{"formula": "ordered Mo₀.₇₅W₀.₂₅S₂", "sg": "Imm2", "case": "neutral sulfur vacancy (VS) (site 3 of 4), 24-atom supercell, referenced to the pure elements", "xc": "r²SCAN+D3(BJ)", "E_f [eV]": 3.45}
{"formula": "PtS₂Se₂Sn", "sg": "P2/m", "case": "free-standing 2D crystal, 1-layer slab", "xc": "r²SCAN+D3(BJ)", "hole effective mass (harmonic mean over directions) [m_0]": 0.518}
{"formula": "AsLiN₄NaP", "sg": "I4̄", "case": "carbon on the nitrogen site (CN), sublattice concentration 1/16", "xc": "MACE-MPA-0 (machine-learned potential)", "ΔE_sub [eV]": 2.79}
{"formula": "Al₃GaIn₄Se₁₂", "sg": "R3", "case": "neutral indium vacancy (VIn) (site 3 of 4), 40-atom supercell, referenced to the pure elements", "xc": "PBE", "E_f [eV]": 3.64}
{"formula": "LaNaO₆Ti₂", "sg": "P4/mmm", "xc": "HSE03", "theoretical band gap [eV]": 3.23}
{"formula": "ordered Sn₀.₂Si₀.₈C", "sg": "R3m", "xc": "MACE-MPA-0+D3(BJ) (machine-learned potential)", "bulk modulus [GPa]": 205}
{"formula": "S₄SnTi", "sg": "P2/m", "xc": "PBE+D3(BJ)", "E_f [eV atom⁻¹]": -0.91}
{"formula": "ZrGeO4", "sg": "P4/nbm", "case": "neutral F interstitial, 24-atom cell", "xc": "mBJ", "total magnetic moment per cell [Bohr magnetons]": 1, "max. atomic spin moment ms [Bohr magnetons]": 0.096}
{"formula": "Ir2Al9", "sg": "P21/c", "measured": "volume = 16.23 Å³/atom (diffraction)", "xc": "PET-OMat-S (machine-learned potential)", "V/N [Å³ per atom]": 16.5}
{"formula": "SnSiGe2", "sg": "P-4m2", "xc": "r²SCAN", "V/N [Å³ per atom]": 24.8}
{"formula": "Fe₂LaP₂", "sg": "I4/mmm", "case": "(101)-oriented surface, slab thickness = 10.7 Å", "xc": "PBEsol", "remark": "doubtful", "DOS near EF (about ±0.2 eV) [states/eV per atom]": 0.934}
{"formula": "Li4Fe4S4TeSe3", "sg": "P3m1", "xc": "LDA", "V/N [Å³ per atom]": 17.4}